DFT results

Within SevenNet-0 (machine-learned potential), Sr2RuNbO6 (P4/mmm) (+1.6% biaxial strain in the (110) plane, other dimensions held) is found to have an energy relative to the unstrained cell of 7.147 meV/atom and a mean in-plane stress, positive in tension of 5.232 GPa.
Within PET-MAD-S 1.6 (machine-learned potential), zinc-blende gallium bismuthide (-3% biaxial strain in the (110) plane) is found to have a volume of 30.7 Å³/atom.
Ta5NbC6 (Pmmm) (+1.5% biaxial strain in the (001) plane) was studied in DFT (PBEsol), where its volume equals 11.2 Å³/atom.
cuprite (cuprous oxide) (+2.4% biaxial strain in the (001) plane) was studied in DFT (PBEsol), where its lowest optical phonon at the zone centre (negative if imaginary) equals 56.75 cm⁻¹.
Ga3AlAs2Sb2 (P3m1) was studied in PET-MAD-S 1.6 (machine-learned potential), where its volume equals 25.9 Å³/atom.
tetragonal LaO6Sc2Y (I-42m, No. 121) was studied in DFT (PBEsol), where its density equals 5.471 g/cm³, its mean distance to the nearest neighbour equals 2.117 Å, its lattice constant a equals 5.597 Å, its lattice constant c equals 8.017 Å and its mean distance from the Sc site to its 6 nearest neighbours equals 2.057 Å.
Within DFT (LDA), SiGe (C2/c) is found to have an energy of formation of 0.15 eV/atom.
Within PBE+D3(BJ), trigonal Ga4SSe2Te (P3m1, No. 156) is found to have an energy of formation of -0.51 eV/atom.
L12 GeNi3 (Pm-3m, No. 221) was studied in RPBE, where its energy of formation equals -0.26 eV/atom. In the lab, it shows a formation enthalpy of -117 kJ/mol, or -0.303 eV/atom.
Within SevenNet-0 (machine-learned potential), α-quartz germanium dioxide (P3221, No. 154) (+1.5% uniaxial strain along [1-100]) is found to have a volume of 14.4 Å³/atom. When unstrained GeO2 (P3221) is measured, the volume is 13.53 Å³/atom (diffraction).
monoclinic ordered MoS1.75Se0.25 (Cm, No. 8) (+1% uniaxial strain along [010]) was studied in r2SCAN+D3(BJ), where its volume equals 18.3 Å³/atom.
rhombohedral ordered Mg0.2Zn0.8O (R3m, No. 160) was studied in DFT (PBE), where its volume equals 12.4 Å³/atom.